Crystal; Space group; Case; experimental value; Method; Remark; Result
ordered Hf0.75Ti0.25N; Pmmm, #47; -; -; r²SCAN+rVV10; -; formation enthalpy -1.97 eV per atom
YTaO4 (yttrium tantalate); I-4m2, #119; in the unit cell of ScTaO4; unstrained YTaO4 (C2/c): optical gap = 5.0 eV (single crystal, absorption edge from Tauc plots of polarized transmittance); hybrid DFT (HSE06); -; calculated minimum vertical band gap 4.736 eV
1T-vanadium ditelluride; -; -3% biaxial strain parallel to (0001); -; r²SCAN+D3(BJ)+SOC; -; magnetization M 0.46 μB/atom
Ti2SnC; R3m; -; -; HSE12s; -; atomic volume 14.6 A^3/atom
SbTeS2; P1, #1; -; -; rVV10; -; formation enthalpy -0.17 eV per atom
ordered La2Cr2Se0.5S0.5; C2/m, #12; -; -; HISS+SOC; "not the ground state; doubtful"; calculated band gap 0.00 eV
ZrCu3; P63/mmc, #194; -; -; DFT (PBEsol); -; electronic DOS in a window of about ±0.2 eV centered on the Fermi energy 0.738 states/eV per atom
ZrTiPd; P4/nmm, #129; +0.8% biaxial strain parallel to (001); -; MACE-MPA-0 (machine-learned potential); -; lowest q = 0 optical phonon frequency ν_opt (minus sign if imaginary) 76.70 cm-1
Ga3AlBSb5; R3m; -; -; PET-MAD-S 1.6 (machine-learned potential); without LO-TO splitting; highest-frequency Γ mode without LO–TO splitting 523 cm-1
ordered PbS0.5Se0.5; I41/amd, #141; external pressure of 2 GPa; -; DFT (r2SCAN); without LO-TO splitting; highest-frequency Γ mode without LO–TO splitting 186 cm-1
Sr2La2Ag2SeS5; Cm; -; -; MS1; -; calculated minimum vertical band gap 1.469 eV
Cs2Ni3Se4; Fmmm, #69; -; -; DFT (PBEsol); -; "G_VRH 9.86 GPa; VRH Young's modulus 25.63 GPa; Poisson's ratio (Voigt–Reuss–Hill average) 0.299; polycrystalline longitudinal sound velocity 2.528 km/s; isotropic aggregate VS 1.353 km/s"
CdGa2Te4 (cadmium gallium telluride); R-3m, #166; -; -; optB86b-vdW; -; electronic DOS in a window of about ±0.2 eV centered on the Fermi energy 0.186 states/eV per atom
CsRhTe2; R-3m, #166; -; -; DFT-LDA; -; effective mass of electrons 0.18 m_0
Rb2LiAgThO4; Cm, #8; -; -; DFT (PBEsol); -; "G_VRH 21.56 GPa; VRH Young's modulus 56.64 GPa; highest Γ-point phonon frequency of the simulation cell 607.2 cm-1; Poisson's ratio (Voigt–Reuss–Hill average) 0.314; polycrystalline longitudinal sound velocity 3.581 km/s; isotropic aggregate VS 1.866 km/s"
CsBaP; P4/nmm, #129; -; -; PET-OMat-S+D3(BJ) (machine-learned potential); -; atomic volume 42.6 A^3/atom
CuAg2Al; I4/mmm, #139; -; -; PET-MAD-S 1.6 (machine-learned potential); -; bulk modulus B 103 GPa
CuSn2; Fm-3m; -; -; PET-OMAD-S (machine-learned potential); -; "polycrystalline longitudinal sound velocity 3.498 km/s; isotropic aggregate VS 1.455 km/s; elastic-constant Debye temperature TD 175.7 K"
Ga3AsSb2; P3m1; at 4 GPa; -; DFT (r2SCAN); -; "unit cell dimension a 4.148 Å; lattice parameter c 10.17 Å; ρ_calc 5.784 g/cc; avg. NN distance rNN 2.504 Å; shortest As–X distance (X in the first shell) 2.414 Å; longest As bond length in the first coordination shell 2.500 Å"
ordered Sr0.5Ca0.5Cl2; Cmmm, #65; -; -; DFT (PBEsol); -; atomic volume 30.1 A^3/atom
Rb2AgF5; P4/mmm; -; -; PBEsol+SOC; -; electronic DOS in a window of about ±0.2 eV centered on the Fermi energy 0.665 states/eV per atom
AgInSn2; P4/mmm, #123; [100], [001] shear strain component = +6.75%; -; r²SCAN+SOC; -; "electronic DOS in a window of about ±0.2 eV centered on the Fermi energy 0.379 states/eV per atom; mean magnitude of the group velocity on the Fermi surface 9.532 10⁵ m/s; shear stress σs 0.516 GPa"
ordered Ba0.5Sr0.5AgP; P-3m1, #164; -; -; DFT (PBEsol); -; lowest q = 0 optical phonon frequency ν_opt (minus sign if imaginary) 77.50 cm-1
ZrSn2GeO8; I-4; -; -; DFT (PBEsol); doubtful; mh* (harmonic average over directions) 2.826 m_0
YTiPO; P4/nmm, #129; in the unit cell of YRuPO; -; DFT-LDA; -; electronic DOS in a window of about ±0.2 eV centered on the Fermi energy 0.425 states/eV per atom
MgGa2Al2; I4/mmm; -; -; MACE-MPA-0 (machine-learned potential); without LO-TO splitting; highest-frequency Γ mode without LO–TO splitting 269 cm-1
Ga2Al2PSb3; R3m; -; -; PET-MAD-S 1.6 (machine-learned potential); -; "elastic tensor component C44 28.43 GPa; Poisson's ratio (Voigt–Reuss–Hill average) 0.261; Vickers hardness predicted by an empirical model 4.647 GPa; polycrystalline longitudinal sound velocity 4.581 km/s; isotropic aggregate VS 2.607 km/s; elastic-constant Debye temperature TD 287.5 K"
Ba5Bi2OSe; P4/mmm; -; -; hybrid DFT (HSE06); -; formation enthalpy -1.71 eV per atom
MgSc2ZrO; P4/mmm, #123; -; -; AM05; -; electronic DOS in a window of about ±0.4 eV centered on the Fermi energy 0.647 states/eV per atom
Cs4Na2Li2Te3Se; Fmm2; -; -; DFT (PBEsol); -; effective mass of electrons 0.23 m_0
BiNbO4 (bismuth niobate); I41/a, #88; -; -; DFT (PBEsol); doubtful: the cell is unstable against strain in DFT; "elastic tensor component C11 196.5 GPa; elastic tensor component C12 136.2 GPa; elastic tensor component C13 72.62 GPa; elastic tensor component C33 163.2 GPa; elastic tensor component C44 25.75 GPa"
Si2Ge3C; Imm2, #44; external pressure of 20 GPa; -; DFT-LDA; -; lowest q = 0 optical phonon frequency ν_opt (minus sign if imaginary) 63.68 cm-1